orthorhombic Mo<sub>9</sub>TiHf<sub>2</sub> (Immm, No. 71) by SevenNet-l3i5 (machine-learned potential) → volume per atom 16.6 Å³ per atom
cubic elemental rhodium (Im-3m, No. 229) by r2SCAN meta-GGA → volume per atom 14.3 Å³ per atom; vs expt.: Rh (Fm-3m): volume 13.75 Å³/atom (diffraction)
C12H10Cl2HgN2O4 (P-1), -1.5% biaxial strain in the (001) plane by r²SCAN+D3(BJ) → volume per atom 10.8 Å³ per atom; vs expt.: unstrained C12H10Cl2HgN2O4 (P-1): volume 11.63 Å³/atom (298 K, diffraction)
SnGeSSe (P21/m) by r²SCAN+rVV10 → volume per atom 24.3 Å³ per atom